orthorhombic Ta3Nb3Si4 (Amm2, orthorhombic), (001) in-plane biaxial strain of -0.8%
functional: PBE
atomic volume: 15.8 A^3/atom

PbSe, sheet
functional: r2SCAN
calculated electronic band gap: 1.69 eV

rock-salt BaO (Fm-3m)
functional: revTPSS
atomic volume: 21.8 A^3/atom

Ba2N (R-3m)
functional: r2SCAN+D3(BJ)
lattice constant c: 22.67 Å
density: 4.611 g/cm³
mean nearest-neighbour (NN) spacing: 2.741 Å
expt.: a = 4.029, c = 22.425 Å (293 K, diffraction)

HfNbS4, sheet, +2% biaxial strain in its plane
functional: PBEsol
vacuum work function: 5.55 eV

orthorhombic TiMoAl4 (Amm2, orthorhombic), (010) in-plane biaxial strain of -1%
functional: PBEsol
electronic density of states near the Fermi level (within about 0.2 eV): 0.669 states/eV per atom
energy relative to the unstrained structure: 1.990 meV per atom
avg. in-plane stress (+ = tension): -1.914 GPa

rhombohedral graphite (C) (R-3m), started as R-3m (form 2)
functional: optB88-vdW
atomic volume: 8.8 A^3/atom
expt.: volume = 8.74 Å³/atom (diffraction)

orthorhombic LaInO3, -0.75% [010] uniaxial strain
functional: PBE
me*: 0.48 m_e